{"formula": "Mn3Ni9Ga4", "sg": "P4/mmm", "case": "-0.8% biaxial strain in the (001) plane", "xc": "DFT (PBE)", "mean atomic volume [Å³ per atom]": 12.0}
{"formula": "trigonal AlGaPb6Zr10", "sg": "P-31m", "xc": "PET-MAD-S 1.6 (machine-learned potential)", "mean atomic volume [Å³ per atom]": 22.3}
{"formula": "hP12-tungsten diboride", "case": "-2.4% biaxial strain in the (10-10) plane", "xc": "DFT-LDA", "mean atomic volume [Å³ per atom]": 8.6, "experiment": "unstrained WB2 (P63/mmc): volume = 8.91 Å³/atom (diffraction)"}
{"formula": "LaFe2", "sg": "Fd-3m", "case": "spins ferromagnetic", "xc": "DFT (PBEsol)", "mean atomic volume [Å³ per atom]": 16.3}
{"formula": "monoclinic O4SiSn", "sg": "P21", "case": "at 1.5 GPa", "xc": "DFT (PBE)", "mean atomic volume [Å³ per atom]": 14.6}
{"formula": "hexagonal AuIn4Pd7", "sg": "P-6m2", "case": "at 8 GPa", "xc": "SevenNet-l3i5 (machine-learned potential)", "mean atomic volume [Å³ per atom]": 16.5}
{"formula": "cubic niobium(III) nitride", "sg": "Fm-3m", "xc": "DFT (PBE)", "mean atomic volume [Å³ per atom]": 10.8, "experiment": "volume = 10.47 Å³/atom (diffraction)"}
{"formula": "Al3B4N7", "sg": "Cm", "case": "at 2 GPa", "xc": "r2SCAN+rVV10", "mean atomic volume [Å³ per atom]": 10.2}
{"formula": "tetragonal CrNW", "sg": "P4/nmm", "xc": "DFT (PBEsol)", "mean atomic volume [Å³ per atom]": 10.4}
{"formula": "tetragonal K2NbO6Ta", "sg": "P4mm", "xc": "r2SCAN meta-GGA", "mean atomic volume [Å³ per atom]": 12.9}
{"formula": "Zn3As2", "sg": "P42/nmc", "xc": "SevenNet-0 (machine-learned potential)", "mean atomic volume [Å³ per atom]": 21.2, "experiment": "volume = 20.33 Å³/atom (diffraction)"}
{"formula": "Ga8Se5S3", "sg": "P3m1", "case": "-3% biaxial strain in the (0001) plane", "xc": "MACE-MPA-0+D3(BJ) (machine-learned potential)", "mean atomic volume [Å³ per atom]": 22.6}
{"formula": "tetragonal Ba2CaO12SrTi4", "sg": "I4/mmm", "xc": "rigid-ion Morse (force field)", "mean atomic volume [Å³ per atom]": 12.3}
{"formula": "orthorhombic O6Si2Zr", "sg": "C222", "case": "+1.2% biaxial strain in the (001) plane", "xc": "r2SCAN meta-GGA", "mean atomic volume [Å³ per atom]": 17.2}
{"formula": "orthorhombic AsGaInSb", "sg": "Pmm2", "case": "-1.5% biaxial strain in the (010) plane", "xc": "PBEsol+D3(BJ)", "mean atomic volume [Å³ per atom]": 26.9}
{"formula": "trigonal MoN2V", "sg": "P-3m1", "case": "P-3m1 order with 12% unlike pairs", "xc": "PET-MAD-S 1.6 (machine-learned potential)", "mean atomic volume [Å³ per atom]": 9.3}
{"formula": "Nb3MoS8", "sg": "Pmm2", "case": "-1% uniaxial strain along [001]", "xc": "vdW-DF-C09", "mean atomic volume [Å³ per atom]": 18.4}
{"formula": "rhombohedral KLiNb2O6", "sg": "R3", "xc": "DFT (PBE)", "mean atomic volume [Å³ per atom]": 13.0}
{"formula": "ZnPtF6", "sg": "R-3", "case": "-0.5% uniaxial strain along [11-20]", "xc": "PET-OMat-S (machine-learned potential)", "mean atomic volume [Å³ per atom]": 13.2, "experiment": "unstrained ZnPtF6 (R-3): volume = 12.37 Å³/atom (diffraction)"}
{"formula": "tetragonal O5SiW", "sg": "I4mm", "case": "at 6 GPa", "xc": "PET-OMAD-S (machine-learned potential)", "mean atomic volume [Å³ per atom]": 14.2}
{"formula": "CdInS2Cl", "sg": "P2/m", "xc": "r2SCAN meta-GGA", "mean atomic volume [Å³ per atom]": 24.3}
{"formula": "tetragonal BiPt6Sb", "sg": "I4mm", "xc": "PET-OMAD-S (machine-learned potential)", "mean atomic volume [Å³ per atom]": 17.0}
{"formula": "MgCdCa8Se10", "sg": "P3m1", "xc": "r2SCAN meta-GGA", "mean atomic volume [Å³ per atom]": 30.9}
{"formula": "copper", "xc": "PET-OMat-S (machine-learned potential)", "mean atomic volume [Å³ per atom]": 11.8, "experiment": "volume = 11.81 Å³/atom (diffraction)"}
{"formula": "monoclinic HfNbO4", "sg": "Pc", "xc": "DFT (PBE)", "mean atomic volume [Å³ per atom]": 11.1}
{"formula": "coesite (SiO2)", "sg": "C2/c", "case": "+2.25% biaxial strain in the (001) plane", "xc": "r2SCAN meta-GGA", "mean atomic volume [Å³ per atom]": 11.8, "experiment": "unstrained SiO2 (C2/c): volume = 11.38 Å³/atom (diffraction)"}
{"formula": "rhombohedral HfN5Ti2Zr2", "sg": "R-3m", "case": "+1% uniaxial strain along [0001]", "xc": "DFT (PBEsol)", "mean atomic volume [Å³ per atom]": 10.8}
{"formula": "CrWB2", "sg": "Amm2", "case": "+2.4% biaxial strain in the (100) plane", "xc": "DFT (PBE)", "mean atomic volume [Å³ per atom]": 9.8}
{"formula": "tetragonal tantalum dioxide fluoride", "sg": "P42/mmc", "xc": "PET-MAD-S 1.6 (machine-learned potential)", "mean atomic volume [Å³ per atom]": 15.0}
{"formula": "BiAs", "sg": "R3m", "xc": "PET-OMAD-S (machine-learned potential)", "mean atomic volume [Å³ per atom]": 27.4}
{"formula": "InBi", "sg": "P63mc", "xc": "DFT (PBE)", "mean atomic volume [Å³ per atom]": 40.2, "experiment": "InBi (P4/nmm): volume = 29.88 Å³/atom (diffraction)"}
{"formula": "orthorhombic CPRe", "sg": "Pmm2", "xc": "MACE-MPA-0 (machine-learned potential)", "mean atomic volume [Å³ per atom]": 11.8}